Computed values

barium titanium niobium oxide Ba₂TiNbO₆ [P4/mmm], lattice fixed to that of Sr₂TiNbO₆ by GGA-PBE -> density of states within about 0.2 eV of the Fermi level 0.188 states/eV per atom
NbMo₃C₂N₂ [P3m1], uniaxial [112̄0] strain of +1.6%, laterally clamped by LDA -> density of states within about 0.2 eV of the Fermi level 0.340 states/eV per atom
Zr-Ta compound ZrTa [Cmmm] by EAM (force field) -> bulk modulus 148 GPa
manganese aluminum antimonide Mn₂AlSb [P2₁] by GGA-PBE -> volume 15.2 Å³ per atom
Fe-Co-Au compound Fe₂Co₃Au₃ [P4̄m2], lattice fixed to that of Fe₂Co₃Cu₃ by RPBE -> net magnetic moment 1.26 μB per atom
lead zirconium oxide PbZrO₃ [Amm2] by PET-OMAD-S+D3(BJ) (machine-learned potential) -> volume 14.1 Å³ per atom [measured: volume = 14.36 Å³/atom (diffraction)]
delafossite CuInO₂ [R3̄m], (0001)-plane biaxial strain: +2.25% by PBE0 -> calculated band gap 2.18 eV
TiSiC2 [P63mc] by GGA-PBE -> formation energy -0.10 eV per atom
ordered Zr₀.₅Ti₀.₅TaSi₂ [Pmm2] by LDA -> volume 15.5 Å³ per atom
wurtzite AlSb [P63mc], +1.5% shear strain between [1-100] and [0001] by GGA-PBEsol -> energy relative to the unstrained cell 0.460 meV/atom, shear stress 0.336 GPa
magnesium oxide MgO [P4₂/mnm] by PBE0@PBE -> calculated band gap 5.80 eV [measured: MgO (magnesia, Fm-3m): band gap = 7.8 eV]
Mo-Ru compound MoRu [P4/mmm] by PET-OMat-S (machine-learned potential) (remark: without LO-TO splitting) -> highest zone-center phonon frequency 198 cm⁻¹
ordered InTe₀.₅Se₀.₂₅S₀.₂₅ [P3m1], (0001)-plane biaxial strain: -3% by LDA -> volume 29.4 Å³ per atom
Cd₃Mg₃SSe₅ [P3m1] by GGA-PBEsol -> calculated smallest direct gap 1.234 eV
Cd-Ti-Bi compound CdTiBi₂ [R3̄m] by PET-OMat-S (machine-learned potential) -> lowest optical phonon at the zone centre (negative if imaginary) 32.81 cm⁻¹
Co-Pt-Cu compound CoPtCu [P3m1] by EAM (force field) -> lowest optical phonon at the zone centre (negative if imaginary) 75.39 cm⁻¹
zinc-blende GaAs [F-43m], +1.6% uniaxial strain along [110] by LDA -> volume 22.4 Å³ per atom [measured: unstrained GaAs (F-43m): volume = 22.59 Å³/atom (diffraction)]
strontium hafnium phosphide SrHfP₂ [R3̄m], under 1 GPa by revPBE -> density of states within about 0.2 eV of the Fermi level 0.134 states/eV per atom
B1 LaSb, (001)-plane biaxial strain: +0.5% by GGA-PBEsol -> mean Fermi velocity 5.962 10⁵ m/s, energy relative to the unstrained cell 0.813 meV/atom, mean in-plane stress, positive in tension 0.749 GPa
niobium antimonide Nb₃Sb [Pm3̄n] by r²SCAN (remark: without LO-TO splitting) -> highest zone-center phonon frequency 240 cm⁻¹ [measured: highest zone-centre phonon = 257 cm⁻¹ (single crystal, 283 K, Raman scattering)]
Nb2O5 [Pmm2], +0.5% biaxial strain in the (010) plane by LDA -> hole mass (harmonic mean over directions) 1.893 m_e
Ti-Co-Ni compound TiCo₂Ni [P4/mmm] by LAK (remark: doubtful) -> density of states within about 0.2 eV of the Fermi level 0.476 states/eV per atom, mean Fermi velocity 3.363 10⁵ m/s, spin polarisation near the Fermi level -84.77 %, largest spin moment on one atom 1.381 μB
FeB-type HfSi, uniaxial strain ε = +0.5% along [100] by SevenNet-0 (machine-learned potential) -> volume 17.2 Å³ per atom [measured: unstrained HfSi (Pnma): volume = 16.97 Å³/atom (diffraction)]
Ta-Ru-Ir-Co compound Ta₂Ru₂IrCo₃ [C2/m], (001)-plane biaxial strain: -0.75% by GGA-PBEsol -> lattice constant a 9.028 Å, lattice constant b 5.286 Å, lattice constant c 5.302 Å, density 14.86 g/cm³, mean distance to the nearest neighbour 2.615 Å, shortest distance from Ru to its first shell of neighbours 2.615 Å